Simulation summary

## Ca2FeWO6 (P-1)
r2SCAN+U shifted to the HSE06 gap results
refractive index at 589 nm (at 41° from c): 2.28
refractive index at 589 nm (at 51° from b): 2.43
refractive index at 589 nm (at 43° from a): 2.56

## CoAsO4 (I41md)
r2SCAN+U results
gap slope with pressure: 20.3 meV/GPa
calculated gap slope with log volume: -4.91 eV
calculated least direct gap slope with log volume: -3.44 eV
hydrostatic bulk modulus: 242 GPa

## C16H16CuO4 (P-1)
r2SCAN+rVV10 results
electron density of states mass: 13 m_e
effective density of conduction states at 300 K: 1.1e+21 per cm³
distance to the next conduction band of its spin: 0.00 eV
distance to the conduction bottom of the other spin: 0.82 eV
hole mass: 10 m_e
hole density of states mass: 5.5 m_e

## LaPd2Si3 (I4/mmm)
r2SCAN results
permittivity at 633 nm (ε1): -0.61
permittivity at 633 nm (ε2): 14

## Rh2Pd3Pt3 (Pmmm)
r2SCAN results
electrons per atom (filled shells, Rh 4d): 8.2
band centre from the Fermi level (filled shells, Rh 4d): -2.45 eV
electrons per atom (filled shells, Pd 4d): 9.2
band centre from the Fermi level (filled shells, Pd 4d): -3.05 eV
electrons per atom (filled shells, Pt 5d): 8.9
band centre from the Fermi level (filled shells, Pt 5d): -3.40 eV

## ordered W0.5Mo0.5SeS (P-6m2)
HSE06 results
calculated band gap: 1.26 eV
measured: W0.5Mo0.5SeS (alloy, P63/mmc): optical gap = 1.74 eV (nanostructure, UV-Vis absorbance)

## C16H11ClOSe (P-1)
r2SCAN+rVV10 results
nearest neighbours (C–H): 1.08 Å
nearest neighbours (C–C): 1.37 Å
nearest neighbours (O–Se): 1.66 Å
nearest neighbours (C–Cl): 1.74 Å

## Rb2Li3AlO4 (Ibam)
r2SCAN results
nearest neighbours (Al–O): 1.78 Å
nearest neighbours (Li–O): 1.94 Å
nearest neighbours (Rb–O): 3.06 Å

## Ba3Cr(BO3)3 (R-3)
r2SCAN+U results
elastic constant (C15): 11.3 GPa

## Y2Au4Zn3Al (P-4m2)
r2SCAN results
interband ε2 (3 eV): 7.7
interband ε2 (5 eV): 6.9

## Ti2WPt (P4/mmm)
r2SCAN results
states at Fermi level with spin-orbit coupling: 0.68 per eV per atom
cohesive energy with spin-orbit coupling: 6.07 eV/atom

## TaNbRu (P3m1)
r2SCAN results
remark: metallic, and in good metals electrons carry most of the heat
bulk over shear modulus: 2.23
longitudinal sound speed: 5.49 km/s
transverse sound speed: 2.91 km/s
mean sound speed: 3.25 km/s
Debye temperature: 382 K
minimum lattice thermal conductivity: 0.98 W/(m K)

## K4Pa3SnO12 (Im-3m)
r2SCAN results
colour CIELAB (L*): 35
colour CIELAB (a*): -2
colour CIELAB (b*): -5
colour CIELAB (C*): 5

## K2NiP2O6 (R-3m)
r2SCAN+U results
electrons per atom (filled shells, K 3p): 6.0
band centre from the valence band top (filled shells, K 3p): -11.83 eV
electrons per atom (filled shells, Ni 3d): 8.2
band centre from the valence band top (filled shells, Ni 3d): -2.86 eV
electrons per atom (filled shells, P 3p): 1.5
band centre from the valence band top (filled shells, P 3p): -5.40 eV

## TiCu2P2 (P-3m1)
r2SCAN results
interband ε2 (3 eV): 16
interband ε2 (5 eV): 7.4

## URuS3 (Pnma)
r2SCAN results
mean Bader basin volume (U): 18.1 Å³
mean Bader basin volume (Ru): 14.4 Å³
mean Bader basin volume (S): 19.7 Å³

## Ba3SeO6 (R-3)
r2SCAN results
elastic constant (C15): 5.9 GPa

## SrPbBi2TiNb2O12 (I4mm)
r2SCAN results
electron density of states mass: 0.89 m_e
effective density of conduction states at 300 K: 2.1e+19 per cm³
distance to the next conduction band: 0.16 eV
hole mass: 1.0 m_e
hole density of states mass: 2.3 m_e
effective density of valence states at 300 K: 8.6e+19 per cm³

## Ba2ZnN2 (I4/mmm)
r2SCAN shifted to the HSE06 gap results
refractive index at long wavelengths: 2.47
electronic permittivity: 6.11
refractive index at 589 nm: 2.72
birefringence at long wavelengths: 0.653
birefringence at 589 nm: 0.510
onset of direct absorption at 1 per μm: 1.57 eV

## CeSi3N5 (P212121)
r2SCAN results
electron density of states mass: 33 m_e
effective density of conduction states at 300 K: 4.8e+21 per cm³
distance to the next conduction band of its spin: 0.00 eV
distance to the conduction bottom of the other spin: 0.77 eV
hole density of states mass: 29 m_e
effective density of valence states at 300 K: 3.8e+21 per cm³

## Zn2In2Ga15 (R-3m)
r2SCAN results
plasma frequency: 5.88 eV
rms Fermi velocity: 8.25 ×10⁵ m/s
resistivity times mean free path: 12.4 ×10⁻¹⁶ Ω m²
lowest plasma frequency: 5.66 eV
highest plasma frequency: 6.31 eV
resistivity times mean free path along best axis: 11.5 ×10⁻¹⁶ Ω m²

## Tl5S2I (I4/mcm)
r2SCAN+rVV10 results
quadrupole coupling size (I): 128 MHz
highest NQR line (I): 38.5 MHz

## Cs2KPuBr6 (Fm-3m)
r2SCAN+rVV10 results
magnetisation: 0.14 T

## Rh4Ge3As (Pm)
r2SCAN results
reflectance (450 nm): 48 %
reflectance (550 nm): 52 %
reflectance (633 nm): 50 %
reflectance (650 nm): 50 %